Simulation summary

We ran MACE-MPA-0+D3(BJ) (machine-learned potential) on GaAl₃N₄ in No. 6 (biaxially strained by +2% in the (010) plane, cell otherwise fixed) and found that its total energy per atom referenced to zero strain is 11.12 meV per atom and its mean biaxial stress (tension positive) is 8.141 GPa. When HfMoSe₅ in No. 107 is calculated with GGA-PBEsol, the density of states within about 0.2 eV of the Fermi energy is 0.624 states/eV per atom. We ran GFN1-xTB (tight binding) on Si₂GeSn in No. 115 and found that its lowest ω_opt(Γ) (< 0 if imaginary) is 36.88 1/cm. We ran PBE+U on AgTl₂CrF₆ in No. 225 and found that its length of lattice vector a is 8.795 Å. When In4TeSeS2 in P3m1 is calculated with PBE+D3(BJ), the formation enthalpy is -0.47 eV/atom. We ran PBE+D3(BJ) on gallium antimonide (remark: doubtful: so small a gap may close between the k-points) and found that its theoretical band gap is 0.05 eV. In experiments on it, the band gap is 0.81 eV (zincblende, 4 K). When Ba₂La₂MnO₆ in No. 139 (under uniaxial strain of -1.5% in the [110] direction) is calculated with PW91, the magnetic moment is 0.37 μB/atom. We ran GGA-PBEsol on Pb2ZrSnO6 in P4mm (at 7.5 GPa) and found that its H − H(Fm-3m) is -5.02 meV per atom. We ran HSE on InGe2SbTe5 in P3m1 and found that its theoretical band gap is 0.32 eV. We ran GGA-PBE on double perovskite Ba₂LuNbO₆ (remark: without LO-TO splitting) and found that its highest phonon wavenumber at q = 0 (without LO–TO splitting) is 774 1/cm. We ran vdW-DF2 on fluorite-type cobalt disilicide (ε_biax = +0.8% in the (001) plane) and found that its lowest ω_opt(Γ) (< 0 if imaginary) is 276.4 1/cm. We ran GGA-PBE on mullite-type Bi₂Al₄O₉ (under uniaxial strain of -1% in the [010] direction) and found that its length of lattice vector a is 7.830 Å, its unit-cell parameter b is 8.159 Å, its c lattice constant is 5.777 Å, its volumetric mass density is 6.027 g/cm³, its mean NN distance is 1.871 Å and its shortest bond length from Bi to its first coordination sphere is 2.176 Å. As measured, Bi2Al4O9 (Pbam) has a = 7.722, b = 8.112, c = 5.703 Å (diffraction, on the paper's own axes). As measured, unstrained Bi2Al4O9 (Pbam) has a density of 6.12 g/cm³. When SrFCl in No. 129 (at the lattice parameters of BaFCl) is calculated with HSE06@PBE, the theoretical smallest valence-to-conduction band gap at the same k-point is 6.358 eV. When LiBiHf2O6 in C2/m is calculated with PW91, the hole eff. mass (directional harmonic avg.) is 2.117 m_0. We ran rev-vdW-DF2 on a sheet of GaS (remark: doubtful: the cell isn't fully relaxed) and found that its theoretical band gap is 2.26 eV. We ran optB86b-vdW on WVSe4 in P-6m2 and found that its density of states within about 0.2 eV of the Fermi energy is 0.293 states/eV per atom, its spin polarization P close to the Fermi level is -28.36 % and its largest on-site spin moment is 0.807 μ_B. We ran AM05 on t-hafnium oxide (remark: doubtful: it includes the strain energy of another functional's geometry) and found that its relative energy E_rel (reference: Pca21 structure) is 24.30 meV per atom. We ran DFT-LDA on In4C2Ge in R3m and found that its V/N is 19.6 A^3/atom. We ran PW91 on Pb2SSe in R-3m and found that its theoretical band gap is 0.26 eV. Measurements on PbS0.5Se0.5 (alloy, Fm-3m) find a band gap of 0.33 eV (300 K). When a 2D form of bismuth sulfide (-2% in-plane biaxial strain) is calculated with r²SCAN (remark: without LO-TO splitting), the highest phonon wavenumber at q = 0 (without LO–TO splitting) is 300 1/cm. When Ba₂AuSbS₄ in No. 47 (under 1.5 GPa) is calculated with GGA-PBEsol (remark: doubtful), the density of states within about 0.2 eV of the Fermi energy is 0.316 states/eV per atom. We ran GGA-PBE on Hf₃Zr₂N₅ in No. 166 (ε_biax = +2% in the (0001) plane) and found that its length of lattice vector a is 3.295 Å, its c lattice constant is 38.89 Å, its volumetric mass density is 10.74 g/cm³, its mean NN distance is 2.289 Å, its shortest bond length from N to its first coordination sphere is 2.274 Å and its largest N–ligand distance in the first coordination shell is 2.337 Å. We ran SevenNet-l3i5 (machine-learned potential) on Pt2S2SeTe in P3m1 (remark: doubtful: it includes the strain energy of another functional's geometry) and found that its formation enthalpy is 0.00 eV/atom. When Cd₂ZnS₂Se in No. 44 is calculated with PET-MAD-S 1.6+D3(BJ) (machine-learned potential), the V/N is 24.0 A^3/atom. When Cr₂Sb₃Nb₃O₁₄ in No. 166 is calculated with r²SCAN, the largest on-site spin moment is 2.900 μ_B. When WC-type tungsten mononitride is calculated with GGA-PBEsol, the density of states within about 0.2 eV of the Fermi energy is 0.517 states/eV per atom and the average band velocity magnitude at EF is 7.013 10⁵ m/s. When Pb₂Se₂VO₈Cl in No. 4 (under 4 GPa) is calculated with r²SCAN, the hole eff. mass (directional harmonic avg.) is 3.781 m_0. When BiGaO₂Te in No. 107 is calculated with GGA-PBE, the V/N is 18.3 A^3/atom. We ran GGA-PBEsol on Cd2SSe in P3m1 (-3% biaxial strain in the (0001) plane) and found that its out-of-plane strain ε⊥ for the (0001) orientation is 2.776 %. We ran GGA-PBEsol on SiO2 in I41/amd and found that its theoretical band gap is 5.75 eV. Experimentally, SiO2 (phase not stated) has a band gap of 9.0 eV (indirect). We ran GGA-PBEsol on La₂Co₃Cu₃ in No. 47 (remark: doubtful) and found that its density of states within about 0.2 eV of the Fermi energy is 0.615 states/eV per atom. We ran GGA-PBE on Sr₂ZrTiO₆ in No. 225 and found that its formation enthalpy is -3.30 eV/atom.